DFT results

Within PBEsol, Ga4PAs3 (R3m) (-3% uniaxial strain along [0001]) is found to have a calculated band gap of 0.37 eV. In experiments on Ga4PAs3 (alloy, F-43m), the band gap is 1.72 eV (film, photoluminescence).

Within PBE, a free-standing 2D crystal of PtHf2S5Se (+2% uniaxial strain in its plane, at right angles to a shortest lattice vector, other dimensions held) is found to have a calculated band gap of 1.08 eV.

matlockite PbFCl (at 6 GPa) was studied in PBEsol, where its calculated band gap equals 3.29 eV. Experimentally, PbFCl (P4/nmm) at ambient pressure has a band gap of 5.2 eV (single crystal, reflection spectroscopy).

AlSc3N4 (Cmmm) (+0.8% biaxial strain in the (001) plane) was studied in RPBE, where its calculated band gap equals 0.40 eV.